Within DFT-LDA, SnSi3O8 (R3m, #160) is found to have an average electron effective mass of 0.78 m0. PbSi4C4Sn (P3m1, #156) (under biaxial strain of +2.4% in the (0001) plane) was studied in rev-vdW-DF2 (remark: doubtful), where its E_strain equals 17.00 meV atom⁻¹. Experiment gives Al0.5In0.5N (alloy, wurtzite, P63mc) an optical gap of 2.56 eV (film, sputtered on sapphire, degenerate n-type 10^20-10^21 cm-3, Burstein-Moss shifted). InAlN2 (P3m1, #156) was studied in GW (G₀W₀@PBE), where its computed VBM–CBM gap equals 2.05 eV. As measured, unstrained Te (P3121) has a volume of 33.94 Å³/atom (diffraction). Te (Pm-3m, #221) (under biaxial strain of -0.75% in the (110) plane) was studied in GGA-PBEsol, where its atomic volume equals 31.1 Å^3/atom. Within r2SCAN meta-GGA, Na4TiCrO6 (C2/c, #15) is found to have a maximum local spin moment of 2.090 μB. Sb2FeAlO6 (C2/m, #12) was studied in GGA-PBEsol (remark: doubtful), where its maximum local spin moment equals 2.201 μB. Within r2SCAN meta-GGA, GaAl (C2/m) (+2% biaxial strain in the (001) plane) is found to have a distance from aluminum to the furthest atom in its first coordination sphere of 3.015 angstrom and an out-of-plane strain normal to (001) of -1.608 %. When SrS (NaCl type, Fm-3m) at ambient pressure is measured, the smallest direct gap is 4.83 eV (single crystal, 2 K, direct gap at X point). rock-salt SrS (Fm-3m, #225) (at 1.5 GPa) was studied in GW (G₀W₀@PBE), where its computed Eg^dir equals 4.428 eV. GeSi6C7 (R3m, #160) was studied in GFN1-xTB (tight binding), where its average electron effective mass equals 0.52 m0. Within GGA-PBEsol, HfTi3Si8 (Amm2, #38) is found to have an atomic volume of 14.5 Å^3/atom. Ge2CO2 (I-4m2, #119) ((001) biaxial strain, ε∥ = -2.4%, ε⊥ = 0) was studied in PBE+D3(BJ), where its lowest optical-branch frequency at the BZ center (negative for an imaginary mode) equals 168.2 cm⁻¹ and its average electronic part of the relative permittivity equals 4.938. A two-dimensional structure of Cr2F3Cl3 (uniaxially strained in-plane by +2.4%, normal to a shortest lattice vector, remaining dimensions unchanged) was studied in GGA-PBEsol, where its net magnetic moment μ equals 0.75 μ_B/atom.